Simulation summary

Calculations on L21 GeMnNi$_{2}$ (at 2.5 gigapascals) with SevenNet-0 (machine-learned potential) yield a volume of 12.0 Å³ per atom. Calculations on CuO$_{4}$Sc$_{2}$ (R3m, No. 160) with DFT-PBEsol yield a density of 4.368 g/cm³, a mean distance to the nearest neighbour of 1.994 Å, a lattice constant a of 3.436 Å, a lattice constant c of 24.25 Å and a mean distance from the Cu site to its 4 nearest neighbours of 1.976 Å. With DFT-PBE, we obtain for AgAl$_{2}$S$_{4}$ (I4/mmm, No. 139) a volume of 21.9 Å³ per atom. With WC, we obtain for D019 Ti3In (P63/mmc) (remark: doubtful) a density of states within about 0.2 eV of the Fermi level of 0.838 states/eV per atom. With PBE+D3(BJ), we obtain for MoReS$_{2}$Se$_{2}$ (P$\bar{6}$m2, No. 187) a volume of 18.7 Å³ per atom. Calculations on ordered In$_{0.25}$Ga$_{0.75}$Se (P3m1, No. 156) (lattice fixed to that of InGa$_{3}$S$_{4}$) with DFT-r2SCAN yield a theoretical smallest direct gap of 1.817 eV. Calculations on BrCs$_{2}$F (P4/mbm, No. 127) with DFT-PBEsol (remark: without LO-TO splitting) yield a top optical phonon of 203 cm⁻¹. With DFT-PBE, we obtain for ClH$_{2}$Li$_{2}$Sb (Pm, No. 6) a volume of 19.1 Å³ per atom. With GFN1-xTB (tight binding), we obtain for ordered Si$_{0.5}$Ge$_{0.5}$ (Imm2, No. 44) (-1.5% equibiaxial strain in (001)) an energy relative to the unstrained cell of 4.192 meV/atom and a mean in-plane stress, positive in tension of -1.855 GPa. Calculations on tetragonal HfO$_{2}$ (at 8 gigapascals) with DFT-PBEsol yield a theoretical smallest direct gap of 4.580 eV. In the lab, HfO2 (phase not stated) at ambient pressure shows a smallest direct gap of 5.9 eV. Calculations on CdKSb (P4/nmm, No. 129) ([110] axis strained uniaxially by -1.5%) with DFT-r2SCAN (remark: without LO-TO splitting) yield a top optical phonon of 146 cm⁻¹. Calculations on FHg$_{2}$I (I4mm, No. 107) with SevenNet-0 (machine-learned potential) yield a lowest optical phonon at the zone centre (negative if imaginary) of -31.65 cm⁻¹. Calculations on La$_{3}$NbO$_{7}$ (Cmcm, No. 63) (+1% equibiaxial strain in (001)) with DFT-PBE (remark: doubtful) yield a mean electron mass of 1.34 electron masses. With MACE-MPA-0 (machine-learned potential), we obtain for CTa$_{2}$ (P$\bar{3}$1m, No. 162) an energy of formation of -0.59 eV per atom. When CTa2 (P-3m1) is measured, the formation enthalpy is -51 kcal/mol (298 K). With DFT-PBEsol, we obtain for Pt3PdGe2Si2 (Pm) a mean distance from the Pd site to its 10 nearest neighbours of 2.695 Å. Calculations on LaPd5 (P6/mmm) with PET-OMAD-S (machine-learned potential) yield a volume of 18.2 Å³ per atom. Experiment gives LaPd5 (P6/mmm) a volume of 17.97 Å³/atom (diffraction). With PBE0, we obtain for Ce2SnSiO8 (I-4m2) (+2% biaxial strain in the (110) plane, other dimensions held) a theoretical band gap of 3.38 eV. Calculations on beta-Si3N4 (P63/m) (started as P63) with DFT-PBE yield a theoretical smallest direct gap of 4.407 eV. Measurements on Si3N4 (Fd-3m) find a band gap of 4.85 eV (powder, soft X-ray emission and absorption). Calculations on PdSSe (Pca2$_{1}$, No. 29) (+2% equibiaxial strain in (001)) with DFT-PBEsol (remark: doubtful) yield a density of states within about 0.4 eV of the Fermi level of 0.318 states/eV per atom. With LAK, we obtain for CdHgSe$_{2}$Te$_{2}$Zn$_{2}$ (Cmm2, No. 35) ([010], [100] shear strain component = +6.75%) a theoretical smallest direct gap of 0.728 eV. With DFT-PBEsol, we obtain for AlCu$_{2}$InO$_{4}$ (P$\bar{3}$m1, No. 164) (-1% equibiaxial strain in (10$\bar{1}$0)) an energy relative to the unstrained cell of 2.517 meV/atom and a mean in-plane stress, positive in tension of -3.472 GPa. With PET-OMat-S (machine-learned potential), we obtain for RuCoSi2 (P21) (+1.2% shear strain between [010] and [100]) an energy relative to the unstrained cell of 0.595 meV/atom and a shear stress of 1.304 GPa. With DFT-PBEsol, we obtain for Cu$_{6}$FeGeS$_{8}$ (F$\bar{4}$3m, No. 216) (-0.8% equibiaxial strain in (001)) a density of 4.598 g/cm³, a mean distance to the nearest neighbour of 2.222 Å, a shortest distance from Fe to its first shell of neighbours of 2.174 Å, a longest distance from Fe to its first shell of neighbours of 2.174 Å and a strain normal to the (001) plane of 1.137 %. With DFT-PBE, we obtain for Al$_{3}$As$_{2}$InP$_{2}$ (Pm, No. 6) (+2.4% equibiaxial strain in (001)) (remark: doubtful) a mean electronic relative permittivity of 10.05 and a long-wavelength refractive index (mean over directions) of 3.170. Calculations on Ge$_{3}$Hf$_{3}$N$_{8}$ (R3, No. 146) with DFT-PBE yield a theoretical band gap of 1.14 eV. With DFT-PBE, we obtain for AlLaO$_{3}$ (P3m1, No. 156) a volume of 13.8 Å³ per atom. In the lab, AlLaO3 (Pm-3m) shows a volume of 11.11 Å³/atom (diffraction). Calculations on SSeSn$_{4}$Te$_{2}$ (C2/m, No. 12) with DFT-PBE yield a mean distance from the Sn site to its 6 nearest neighbours of 3.090 Å. With DFT (LDA), we obtain for Ge$_{5}$Si (Imm2, No. 44) (+0.75% equibiaxial strain in (001)) a volume of 21.6 Å³ per atom. With DFT-PBEsol, we obtain for AlInO$_{3}$ (R32, No. 155) (under uniaxial strain of +3% in the [1$\bar{1}$00] direction, other dimensions fixed) an energy relative to the unstrained cell of 9.457 meV/atom and a uniaxial stress, positive in tension of 9.695 GPa. With LDA+U, we obtain for MnGeS2 (C2/m) (-1.5% biaxial strain in the (001) plane, other dimensions held) a net moment of 0.00 μB per atom. With DFT-r2SCAN, we obtain for Si2GeC (P1) a density of states within about 0.4 eV of the Fermi level of 0.047 states/eV per atom. Calculations on TaNbP2 (Imm2) with DFT-PBEsol yield a lowest optical phonon at the zone centre (negative if imaginary) of 163.4 cm⁻¹.